1. platinum palladium nickel silicide Pt5Pd2NiSi8 [Pm]: DFT-r2SCAN theoretical E_g 0.00 eV
2. Nb5C6 [P63/mcm]: DFT-PBE theoretical E_g 0.00 eV
3. alpha-tungstic oxide [P4/nmm]: HSE06@PBE theoretical E_g 2.20 eV; vs observed: WO3 (phase not stated): band gap = 2.7 eV (indirect, approximate)
4. Al4PAs2Sb [P3m1]: DFT-PBEsol theoretical E_g 0.49 eV
5. 1T-platinum(IV) selenide [P-3m1]: HSE06+SOC theoretical E_g 0.00 eV; vs observed: PtSe2 (1T, P-3m1): band gap = 0.62 eV (film, bilayer, scanning tunneling spectroscopy)
6. tellurium(VI) oxide (TeO3) [R-3c]: GW (G0W0@PBEsol) theoretical E_g 2.43 eV; vs observed: band gap = 3.25 eV (VF3-type rhombohedral (phase I, beta-TeO3), powder)
7. cadmium beryllium selenide Cd2BeSe3 [P3m1]: GW (G0W0@LDA) theoretical E_g 1.60 eV
8. ordered Mg0.5Zn0.5Se [Cm], (100) in-plane biaxial strain of -0.8%: LAK theoretical E_g 3.06 eV
9. Cd2MgSeTe2 [P3m1], (0001) in-plane biaxial strain of -1%: PBE0@PBE theoretical E_g 1.85 eV
10. Ti2NbCN2 [P-3m1]: DFT-PBE theoretical E_g 0.00 eV
11. SiS2-type beryllium dichloride: rev-vdW-DF2 theoretical E_g 6.34 eV
12. Ga5ScN6 [Cm]: WC theoretical E_g 2.18 eV
13. ordered GeS0.5Se0.5 [R-3m]: LDA (VWN) theoretical E_g 0.00 eV; vs observed: GeS0.5Se0.5 (alloy, Pnma): band gap = 1.38 eV (polarised absorption and photoreflectance)
14. gallium(III) antimonide (GaSb): DFT (LDA) theoretical E_g 0.15 eV; vs observed: band gap = 0.67 eV
15. SiGe [Cc], -3% biaxial strain in the (010) plane, other dimensions held: DFT-PBE theoretical E_g 0.15 eV; vs observed: Si0.5Ge0.5 (alloy, amorphous): optical gap = 1.45 eV (film, hydrogenated a-Si,Ge:H, about 50 at.% Ge, glow discharge, Tauc plot)
16. barium scandium niobium oxide Ba2ScNbO6 [P4/mmm]: HSEsol theoretical E_g 1.62 eV
17. ordered Ge0.5Si2.5N4 [Pm], +2.4% biaxial strain in (010), no Poisson relaxation: GFN1-xTB (tight binding) theoretical E_g 3.18 eV
18. lithium manganese cobalt oxide Li4MnCo3O8 [R-3m], (0001) in-plane biaxial strain of -2%: DFT-HSE06 theoretical E_g 0.00 eV
19. In3Na5O4 [Pmm2], -0.5% uniaxial strain along [010]: DFT-r2SCAN theoretical E_g 0.00 eV
20. indium gallium arsenide In2GaAs3 [P3m1], (0001) in-plane biaxial strain of +1.5%: PBE+SOC (remark: doubtful: the gap is so narrow that the bands may be crossed or inverted) theoretical E_g 0.02 eV
21. ZrSe2 [P-3m1], at 3 GPa: GFN1-xTB (tight binding) (remark: doubtful: it relaxed to a cell whose proportions differ from the given one's by over 8%) theoretical E_g 0.00 eV; vs observed: ZrSe2 (1T, P-3m1) at ambient pressure: band gap = 1.1 eV
22. tetragonal hafnium dioxide: GW (G0W0@PBE) theoretical E_g 6.15 eV; vs observed: HfO2 (amorphous): band gap = 5.7 eV (electron energy loss spectroscopy)
23. Mg2CdZnO4 [Pm], +1.6% biaxial strain in the (001) plane: HSE06@PBE theoretical E_g 2.74 eV
24. lithium lead titanium hydride LiPbTiH6 [P42/mmc]: rSCAN theoretical E_g 0.00 eV
25. indium(III) arsenide (InAs), -2.4% biaxial strain in (001), no Poisson relaxation: PBE0 theoretical E_g 0.28 eV; vs observed: unstrained InAs (sphalerite, F-43m): band gap = 0.36 eV (at Γ)
26. Mn-Pt-Ni compound MnPt2Ni9 [Cmmm]: DFT (LDA) theoretical E_g 0.00 eV
27. ditungsten nitride (W2N) [P-31m]: DFT (LDA) theoretical E_g 0.00 eV
28. LiH [Fm-3m], +2% uniaxial strain along [111], other dimensions held: DFT-PBEsol theoretical E_g 2.77 eV
29. Ba2YTaO6 [Fm-3m], +1% uniaxial strain along [110]: HSE06@PBE theoretical E_g 5.10 eV; vs observed: unstrained Ba2YTaO6 (Fm-3m): band gap = 4.6 eV (powder, diffuse reflectance)
30. CdHgS2 [P-4m2]: DFT-HSE06 theoretical E_g 0.94 eV
31. HfZrSnGeO8 [Pm], -1% uniaxial strain along [001]: GW (G0W0@PBEsol) theoretical E_g 3.84 eV
32. lanthanum lutetium scandium oxide La4LuSc3O12 [P-1], -1% [001] uniaxial strain: DFT-r2SCAN theoretical E_g 4.36 eV